According to mBEEF, AlMoO₂ in R3̄m (at 4 GPa) has a mean atomic volume of 11 A^3/atom.

According to DFT-PBEsol, BeCd₅S₃Te₃ in Cm (-3.6% biaxial strain in the (001) plane) has a mean atomic volume of 26 A^3/atom.

According to PET-OMat-S (machine-learned potential), CoInNi₄ in Pm has a mean atomic volume of 12 A^3/atom.

According to DFT-PBEsol, mercury tungstate in I4₁/a has a mean atomic volume of 13 A^3/atom. In experiments on HgWO4 (C2/c), the volume is 13.47 Å³/atom (295 K, diffraction).

At the SevenNet-l3i5+D3(BJ) (machine-learned potential) level, As₃Ga₆InSb₄ in R3m (-1% biaxial strain in the (0001) plane) shows a mean atomic volume of 26 A^3/atom.

At the DFT-HSE06 level, CsCl-type cesium bromide shows a mean atomic volume of 41 A^3/atom.

At the PET-OMAD-S+D3(BJ) (machine-learned potential) level, Cu₄HfSe₆Zr in Pm shows a mean atomic volume of 19 A^3/atom.

According to rVV10, C12H20CoN2O12 in C2/m (at 1.5 GPa) has a mean atomic volume of 9 A^3/atom. In experiments on C12H20CoN2O12 (C2/m) at ambient pressure, the volume is 9.18 Å³/atom (293 K, diffraction).